Computed values

r2SCAN meta-GGA run on barium hexahydroxocuprate(II) in No. 14, (10-1)-oriented surface, outermost layer H, subsurface O, from the bulk band edges finished: electron affinity = 2.27 eV
r2SCAN+U+rVV10 run on molysite (ferric chloride) in No. 148, (10-14)-oriented surface, outermost layer Cl, subsurface FeCl2, from the bulk band edges finished: electron affinity = 5.98 eV
HSE06 hybrid DFT run on Cu2CdGeSe2S2 in C2, (001) surface, ending in half a plane of Cd over Se, from the bulk band edges finished: electron affinity = 4.19 eV
r2SCAN meta-GGA run on BeGeAs2 in I-42d, (001) surface, ending in half a plane of As over BeGe, from the bulk band edges finished: electron affinity = 4.39 eV
HSE06 hybrid DFT run on brannerite-type cobalt metavanadate, (20-1)-oriented surface, outermost layer O, subsurface V, from the bulk band edges finished: electron affinity = 5.95 eV
r2SCAN meta-GGA run on magnesium cadmium sulfide Mg2CdS3 in No. 43, (100)-oriented surface, outermost layer Mg2CdS3, subsurface Mg2CdS3, from the bulk band edges finished: electron affinity = 3.58 eV
r2SCAN+rVV10 run on AgAl3As2Te2 in No. 115, (114)-oriented surface, outermost layer AlAsTe, subsurface AgAl, from the bulk band edges finished: electron affinity = 3.86 eV
r2SCAN+U run on CoSnTeO6 in No. 163, (10-12)-oriented surface, outermost layer 2 O, subsurface O, from the bulk band edges finished: electron affinity = 5.54 eV
r2SCAN meta-GGA run on CdZnS2 in Pmc21, (110) surface, ending in CdZnS2 over CdZnS2, from the bulk band edges finished: electron affinity = 4.25 eV
HSE06 hybrid DFT run on rock-salt CaTe in Fm-3m, (210) surface, ending in half a plane of CaTe over CaTe, from the bulk band edges finished: electron affinity = 2.73 eV; vs expt.: CaTe (Fm-3m): electron affinity = 3.53 eV (temperature dependence of conductivity and thermionic emission)
HSE06 hybrid DFT run on gallium metaphosphate in No. 14, (011)-oriented surface, outermost layer half a plane of Ga2O6, subsurface P, from the bulk band edges finished: electron affinity = 2.21 eV
HSE06 hybrid DFT run on CdZnSeS in No. 156, (10-12)-oriented surface, outermost layer half a plane of Cd, subsurface S, from the bulk band edges finished: electron affinity = 4.50 eV
r2SCAN meta-GGA run on lanthanum magnesium ruthenium oxide La2MgRuO6 in No. 148, (10-11)-oriented surface, outermost layer O, subsurface LaO, O and Ru, from the bulk band edges finished: electron affinity = 3.14 eV
HSE06 hybrid DFT run on europium(III) tungstate in No. 15, (001)-oriented surface, outermost layer O, subsurface WO, from the bulk band edges finished: electron affinity = 5.22 eV
HSE06 hybrid DFT run on Sr2CuO2(CO3) in No. 87, (101)-oriented surface, outermost layer O, subsurface 2 Sr, O and O3C, from the bulk band edges finished: electron affinity = 1.81 eV
r2SCAN+U run on zinc nickel palladium fluoride ZnNiPdF6 in No. 163, (10-12)-oriented surface, outermost layer 2 F, subsurface 2 F and ZnNi, from the bulk band edges finished: electron affinity = 5.38 eV
r2SCAN meta-GGA run on Al2(SeO4)3 in R-3, (01-12) surface, ending in half a plane of O over half a plane of O and O, from the bulk band edges finished: electron affinity = 5.17 eV
HSE06 hybrid DFT run on Cu2In2Se3S in C2, (110) surface, ending in S over In, from the bulk band edges finished: electron affinity = 4.98 eV
r2SCAN meta-GGA run on magnesium indium fluoride MgIn2F4 in No. 15, (110)-oriented surface, outermost layer In, subsurface F, from the bulk band edges finished: electron affinity = 2.66 eV
HSE06 hybrid DFT run on HfZrO4 in I41md, (001) surface, ending in 2 O over HfZr, from the bulk band edges finished: electron affinity = 3.07 eV
r2SCAN meta-GGA run on BaCaGaF7 in P2/c, (111) surface, ending in 4 F over 3 F, from the bulk band edges finished: electron affinity = 1.67 eV
HSE06 hybrid DFT run on calcium platinum oxide Ca2PtO4 in No. 55, (010)-oriented surface, outermost layer O, subsurface Pt, from the bulk band edges finished: electron affinity = 3.96 eV
HSE06 hybrid DFT run on rock-salt magnesium selenide, (311)-oriented surface, outermost layer half a plane of Mg, subsurface Se, from the bulk band edges finished: electron affinity = 2.73 eV
r2SCAN meta-GGA run on rubidium erbium copper sulfide RbEr2Cu3S5 in No. 63, (001)-oriented surface, outermost layer half a plane of RbCuS, subsurface S, from the bulk band edges (remark: 4f levels left out) finished: electron affinity = 2.17 eV
HSE06 hybrid DFT run on C6H2Cl3OTl in No. 15, (001)-oriented surface, outermost layer H, subsurface Cl, from the bulk band edges finished: electron affinity = 2.17 eV
r2SCAN meta-GGA run on barium tantalum oxide Ba2Ta2O7 in No. 63, (010)-oriented surface, outermost layer 2 O, subsurface Ba, from the bulk band edges finished: electron affinity = 3.81 eV
r2SCAN meta-GGA run on half-Heusler yttrium palladium bismuthide, (100)-oriented surface, outermost layer Pd, subsurface YBi, from the bulk band edges finished: electron affinity = 3.42 eV
r2SCAN meta-GGA run on Ba2SrTeO6 in No. 12, (11-1)-oriented surface, outermost layer O, subsurface 2 Ba, from the bulk band edges finished: electron affinity = 0.22 eV
HSE06 hybrid DFT run on rubidium tetrafluoroberyllate in No. 62, (010)-oriented surface, outermost layer F, subsurface Rb2BeF2, from the bulk band edges finished: electron affinity = 0.03 eV
HSE06 hybrid DFT run on Sc2O2Te in I4/mmm, (001) surface, ending in half a plane of Te over Sc, from the bulk band edges finished: electron affinity = 5.39 eV
r2SCAN+U run on magnesium vanadium oxide MgV4O8 in No. 5, (001)-oriented surface, outermost layer V2O2, subsurface O, from the bulk band edges finished: electron affinity = 3.98 eV
r2SCAN meta-GGA run on barium magnesium fluoride BaMg2F6 in No. 123, (100)-oriented surface, outermost layer Mg2F4, subsurface BaF2, from the bulk band edges finished: electron affinity = 0.30 eV